Simulation summary

crystal; space group; system; functional; remark; result; experiment
FeGe₂; I4/mcm; under uniaxial strain of +1.5% in the [001] direction, other dimensions fixed; WC; -; calculated bandgap energy 0.00 eV; unstrained FeGe2 (I4/mcm): band gap = 0 eV (metallic, no gap)
Mg2CdZnS4; P3m1; +2.4% biaxial strain in the (0001) plane; HSE06 hybrid DFT; -; effective mass of electrons 0.24 m0; -
ordered LiGa₀.₅Al₀.₅O₂; Pmn2₁; -; rSCAN; -; atomic volume 10.3 Å³/atom; -
CsRbPdSi₂; P3m1; -; HSE06 hybrid DFT; -; calculated bandgap energy 0.96 eV; -
ordered SrAl₁.₅Ga₀.₅Se₄; Pm; -; HSE06 hybrid DFT; -; E_form -1.38 eV per atom; -
Zr₂Ti₃Si₄; P2₁/c; -; PET-OMAD-S (machine-learned potential); without LO-TO splitting; highest phonon wavenumber at q = 0 (without LO–TO splitting) 447 cm⁻¹; -
Ga₅Al₂Sb₇; I4̄m2; [001] axis strained uniaxially by -2.4%; PET-MAD-S 1.6+D3(BJ) (machine-learned potential); -; atomic volume 28.4 Å³/atom; -
α-Mg₂C₃; -; -; DFT (PBEsol); -; effective mass of electrons 0.45 m0; -
TaTiW₂; P4₂/mmc; -; EAM (force field); -; atomic volume 16.7 Å³/atom; -
Ac₂SeTeH₂; P3̄m1; using the Ac₂SeTeF₂ cell parameters; HSE06+BSE; -; real part of the complex refractive index at 589 nm with excitonic effects 2.955; -
Na₅BiO₅; C2/m; -; TASK; -; effective mass of electrons 0.67 m0; -
KAgO2; Pmmm; -; MGGAC; -; effective mass of electrons 0.83 m0; -
CaAu4In2; I4/mmm; -; PET-OMAD-S (machine-learned potential); -; E_form -0.42 eV per atom; -
ZrRuMnAl; F-43m; -; MACE-MPA-0 (machine-learned potential); -; "G_VRH 81.40 GPa; Hill Young's modulus EH 205.7 GPa; single-crystal elastic constant C11 237.2 GPa; single-crystal elastic constant C12 98.93 GPa; single-crystal elastic constant C44 90.79 GPa; Poisson's ratio (Hill) 0.264"; -
HfTaTi2O8; C2/m; -; DFT (PBEsol); -; "density of states within about 0.4 eV of the Fermi energy 0.453 states/eV per atom; spin polarization P close to the Fermi level 42.20 %; maximum local spin moment 0.356 μ_B"; -
CdZnTe2; P-4m2; +3% uniaxial strain along [110], other dimensions held; GLLB-SC; -; effective mass of electrons 0.08 m0; -